Computed values

MS-B86bl gives Ti2NbAl5 [Pmmm] an average volume per atom of 16.2 Å^3/atom.
When V2SrO6 (Pnma) at ambient pressure is measured, the volume is 12.49 Å³/atom (diffraction). optB88-vdW gives V2SrO6 [C2/m] (6 GPa) an average volume per atom of 12.4 Å^3/atom.
DFT (r2SCAN) gives Co2Mo2W [I4mm] an average volume per atom of 13.7 Å^3/atom.
TPSS gives Pd2Ti [I4/mmm] (-3% [001] uniaxial strain) an average volume per atom of 15.1 Å^3/atom.
HSE12s predicts that AlCu3 [R-3m] has an average volume per atom of 13.0 Å^3/atom.
MACE-MPA-0 (machine-learned potential) gives AgSbO2 [C2/c] (remark: doubtful: it relaxed to a cell whose proportions differ from the given one's by over 8%) an average volume per atom of 19.0 Å^3/atom.
TM predicts that ordered TaGe0.5Si1.5 [P4/nmm] has an average volume per atom of 14.7 Å^3/atom.
As measured, TiBaO3 (R3m) has a volume of 12.84 Å³/atom (diffraction). DFT (LDA) gives rhombohedral TiBaO3 an average volume per atom of 12.4 Å^3/atom.
vdW-DF3-opt2 predicts that In2Al2SbAs3 [P-4m2] (+0.75% uniaxial strain along [001]) has an average volume per atom of 27.4 Å^3/atom.
DFT (PBEsol) predicts that ZnAg2Br4 [I-4] has an average volume per atom of 28.1 Å^3/atom.
MACE-MPA-0 (machine-learned potential) predicts that NbRuIrCo [Pmmm] (+0.8% biaxial strain in the (001) plane) has an average volume per atom of 14.2 Å^3/atom.
In experiments on SiC (R3m), the volume is 10.33 Å³/atom (diffraction). DFT (PBEsol) predicts that SiC [P4_2/mnm] has an average volume per atom of 10.8 Å^3/atom.
SevenNet-0 (machine-learned potential) gives ordered Mg0.75Cd0.25O [Cmmm] an average volume per atom of 10.8 Å^3/atom.
PET-OMat-S (machine-learned potential) predicts that AlAg2Y [P6_3/mmc] has an average volume per atom of 20.9 Å^3/atom.
PET-MAD-S 1.6 (machine-learned potential) gives In3PAs2 [Imm2] an average volume per atom of 27.5 Å^3/atom.
HISS+SOC gives Ra2HgSeO6 [Fm-3m] an average volume per atom of 14.3 Å^3/atom.